Simulation summary

DFT (r2SCAN) predicts that the protactinium tungsten silicide Pa2W3Si4 in P21/c, monoclinic has a calculated band gap E_g of 0.00 eV.
r2SCAN+rVV10 predicts that BiMoO4 in I-4m2 has an E_f of -1.68 eV per atom.
DFT (r2SCAN) predicts that intermetallic ScGa4 in I4/mmm, tetragonal (NSP calculation) has a cell volume per atom of 17.6 Å³ per atom.
DFT (r2SCAN) predicts that the scandium cobalt hydride Sc2Co4H in R3m, rhombohedral has a calculated density of 6.37 g/cm^3, an energy relative to the most stable decomposition products of 107 meV atom⁻¹, a crystal binding energy relative to isolated atoms of 4.42 eV per atom and a density of states at the Fermi energy of 0.61 per eV per atom.
DFT (r2SCAN) gives the niobium beryllium boride NbBeB in P-6m2, hexagonal a magnetic moment of 0.00 μB per atom.
DFT (r2SCAN) gives GeNbO in Amm2, orthorhombic a cell volume per atom of 16.5 Å³ per atom.
DFT-PBEsol predicts that the lithium vanadium molybdenum nitride LiV3Mo6N12 in P21/c, monoclinic has an E_f of -0.82 eV per atom.
DFT (r2SCAN) predicts that the strontium cobalt scandium nitride Sr2Co2ScN3 in P2/m, monoclinic has a maximum atomic magnetic moment μ_max of 1.34 Bohr magnetons, a magnetization of 0.00 T, an abs((N_↑ − N_↓)/(N_↑ + N_↓)) at E_F of 0.00 % and a lowest energy among non-FM spin configurations, referenced to FM of -301 meV per magnetic atom.
r2SCAN+rVV10 gives the yttrium rhodium osmium sulfide YRhOsS5 in Pca21, orthorhombic a calculated density of 6.38 g/cm^3, an energy relative to the most stable decomposition products of 176 meV atom⁻¹ and a crystal binding energy relative to isolated atoms of 5.25 eV per atom.
DFT (r2SCAN) gives the (010) facet of Al2Ge2O7 in P-1, triclinic a surface energy σ of 1.21 J m⁻².
DFT (r2SCAN) gives AlSi in Pmma a cell volume per atom of 18.2 Å³ per atom.
DFT (r2SCAN) predicts that K5HfO3N in Pbca has an E_f of -1.57 eV per atom.
r2SCAN+rVV10 predicts that ZrSe2S in P21/m, monoclinic has a shear elastic modulus of 23 GPa and an E of 59 GPa.
r2SCAN+U+rVV10 predicts that MnRhO5Se in P-1, triclinic has a calculated smallest valence-to-conduction band separation at the same k-point of 1.17 eV.
DD-r2SCANH gives the beryllium oxide BeO in F-43m, cubic a calculated band gap E_g of 10.81 eV. When BeO (wurtzite, P63mc) is measured, the band gap is 10.6 eV.
r2SCAN+U gives the yttrium tungsten oxide Y2W2O7 in C2/m, monoclinic a cell volume per atom of 12.4 Å³ per atom.